formula	space group	case	method	remark	calculated band gap [eV]	expt.
ordered Sn0.75Ge0.25S0.5Se1.5	#164	+0.8% biaxial strain in the (0001) plane	PBE0@PBE	-	1.2	-
h-ScN	P63/mmc	-	revPBE	-	0.5	ScN (Fm-3m): band gap 0.9 eV
BiNaS2	#166	-	HSEsol	-	2.1	BiNaS2 (alloy, Fm-3m): band gap 1.4 eV (nanostructure, optical absorption)
LaNbO4	I41/a	at 9 GPa	GGA-PBE	-	4.1	LaNbO4 (C2/c): optical gap 4.35 eV (from a fit that allows for excitons, at an unstated temperature, by diffuse reflectance, on a powder)
YNbO4	I41/a	on the lattice of YVO4	LDA+U	-	3.9	unstrained YNbO4 (monoclinic fergusonite, C2/c): band gap 4.55 eV (powder, UV-vis diffuse reflectance)
NbTa2K3O9	#164	-	HSE06@PBE	-	3.7	-
monoclinic HfO2	-	-	GLLB-SC	-	7.0	band gap 6.0 eV (monoclinic, approximate)
W5Ta	#10	-	r2SCAN+rVV10	-	0.0	-
cubic AlSb	-	+1.5% biaxial strain in the (111) plane	DFT-LDA	-	0.8	unstrained AlSb (sphalerite, F-43m): band gap 1.6 eV (298 K)
InGa3Al2P6	P3m1	-	GGA-PBEsol	-	0.9	-
ZnPbSSe	#156	-	HSE06@PBE	doubtful: the step to a band edge, which was taken from another method's bands, may not hold here	0.6	-
CsInSe	Cmcm	-	PBE0	-	1.1	-